DFT results

IrGe (space group P2₁3) by r2SCAN meta-GGA (remark: without LO-TO splitting) -> highest-frequency Γ mode without LO–TO splitting 221 cm⁻¹
Hf₂Te (space group I4/mmm) by DFT (PBEsol) -> ρ(300 K) 31.0 μΩ-cm
Cu2SnSiO6 (space group Pmm2), +1.5% shear strain between [100] and [010] by PET-OMat-S (machine-learned potential) (remark: not the ground state; without LO-TO splitting) -> highest-frequency Γ mode without LO–TO splitting 893 cm⁻¹
Ta₄ZrRh (space group P4/mmm) by HISS -> atomic volume 18.0 Å3/atom
titanium monofluoride (space group R-3m), under 1.5 GPa pressure by rVV10 -> atomic volume 13.1 Å3/atom
ordered GaP₀.₈Sb₀.₂ (space group R3m), under 4.5 GPa pressure by vdW-DF-C09 (remark: doubtful: the gap is so narrow that the bands may be crossed or inverted) -> calculated min. direct gap 0.036 eV
LiAcSbH (space group P3m1) by DFT (PBEsol) (remark: doubtful) -> static εr 29.8
TiIrCoAl (space group F-43m), under 4 GPa pressure by r2SCAN meta-GGA -> atomic volume 13.2 Å3/atom
Pd₄Ni (space group Immm) by MACE-MPA-0 (machine-learned potential) -> isotropic shear modulus μ (Hill approximation) 51.62 GPa, isotropic Young's modulus in the Voigt–Reuss–Hill (VRH) scheme 139.5 GPa, Voigt-Reuss-Hill Poisson ratio ν_VRH 0.351, longitudinal acoustic velocity (polycrystalline average) 4.524 km/s, S-wave velocity of the polycrystalline material 2.167 km/s, Debye temperature from elastic constants 296.6 K
Ti3Ag5 (space group Amm2) by WC -> magnetization M 0.30 Bohr magnetons per atom
TiPd (space group P4/mmm) by mBEEF -> atomic volume 15.5 Å3/atom; vs expt.: TiPd (Pm-3m): volume = 16.08 Å³/atom (diffraction)
Sc2InAlN4 (space group P4mm) by DFT (PBEsol) (remark: without LO-TO splitting) -> highest-frequency Γ mode without LO–TO splitting 722 cm⁻¹
Cd₂SiS₄ (space group I-42m), +3% [100] uniaxial strain, lateral dimensions fixed by r2SCAN meta-GGA (remark: without LO-TO splitting) -> highest-frequency Γ mode without LO–TO splitting 522 cm⁻¹
LuScB₂O₆ (space group R-3), -1% uniaxial strain parallel to [0001] by r2SCAN meta-GGA -> energy difference ΔE with respect to the unstrained lattice 0.468 meV atom⁻¹, uniaxial stress (tension positive) -1.410 GPa
BaAg2P4 (space group Fddd) by DFT (PBEsol) -> B0 44 GPa
SrCa₂Bi₂ (space group P-3m1) by DFT (PBEsol) (remark: doubtful) -> static εr 15.5
Ba2SrNa (space group Pmmm) by PET-MAD-S 1.6 (machine-learned potential) (remark: doubtful: it relaxed to a cell whose proportions differ from the given one's by over 8%; without LO-TO splitting) -> highest-frequency Γ mode without LO–TO splitting 103 cm⁻¹
RbKCaO₂ (space group I4mm) by MACE-MPA-0 (machine-learned potential) -> atomic volume 26.3 Å3/atom
CdLa3Y2 (space group P4/mmm) by r2SCAN meta-GGA -> B0 35 GPa
SrPb4Se4S (space group Immm) by DFT (PBEsol) -> E_form -0.85 eV per atom
WZr₃C₄ (space group Amm2) by r2SCAN meta-GGA -> wavenumber of the lowest-lying optical phonon at the Brillouin zone centre (negative if imaginary) 97.91 cm⁻¹
zirconium germanate (space group Cmmm) by DFT (PBEsol) (remark: without LO-TO splitting) -> highest-frequency Γ mode without LO–TO splitting 781 cm⁻¹; vs expt.: ZrGeO4 (I41/a): highest zone-centre phonon = 802 cm⁻¹ (powder, Raman spectroscopy)
27R-silicon carbide, ε_biax = +0.8% in the (0001) plane by MACE-MPA-0+D3(BJ) (machine-learned potential) -> energy difference ΔE with respect to the unstrained lattice 2.382 meV atom⁻¹, ⟨σ∥⟩ (tension positive) 4.549 GPa
SrRu₂GeAs (space group I4mm), ε_biax = +3% in the (001) plane by HSE06 hybrid DFT (remark: without LO-TO splitting) -> highest-frequency Γ mode without LO–TO splitting 260 cm⁻¹
LiRu₂B₂ (space group P4/mbm) by MACE-MPA-0 (machine-learned potential) -> E_form -0.36 eV per atom
ordered Ba₂Mg₀.₅Zn₀.₅ (space group P4/mmm) by SevenNet-0 (machine-learned potential) -> isotropic shear modulus μ (Hill approximation) 6.05 GPa, isotropic Young's modulus in the Voigt–Reuss–Hill (VRH) scheme 15.73 GPa, c11 22.80 GPa, c12 5.37 GPa, c13 9.05 GPa, c33 25.90 GPa
HfRuIrIn (space group F-43m) by mBEEF -> E_form -0.68 eV per atom
In₅Al₃P₅As₃ (space group P3m1) by r2SCAN meta-GGA -> atomic volume 24.7 Å3/atom
Cd₂Hg₂ZnSe₅ (space group Imm2) by r2SCAN meta-GGA -> wavenumber of the lowest-lying optical phonon at the Brillouin zone centre (negative if imaginary) 14.57 cm⁻¹, isotropic average of the lattice thermal conductivity tensor at 300 K 0.803 W/mK, average κL at 300 K (isotopically pure) 0.809 W/mK
weberite strontium pyroantimonate, ε_biax = -0.8% in the (001) plane by DFT (PBEsol) -> calculated band gap Eg 1.68 eV; vs expt.: unstrained Sr2Sb2O7 (Imma): band gap = 3.86 eV (powder, UV-vis diffuse reflectance)
Ca₃Fe₂PbO₉ (space group P-3m1) by r2SCAN meta-GGA -> E_form -2.01 eV per atom
Cd₂ZnO₃ (space group Cc) by DFT (PBEsol) -> isotropic shear modulus μ (Hill approximation) 21.96 GPa, isotropic Young's modulus in the Voigt–Reuss–Hill (VRH) scheme 61.98 GPa, Voigt-Reuss-Hill Poisson ratio ν_VRH 0.411, longitudinal acoustic velocity (polycrystalline average) 4.750 km/s, S-wave velocity of the polycrystalline material 1.843 km/s, Debye temperature from elastic constants 255.2 K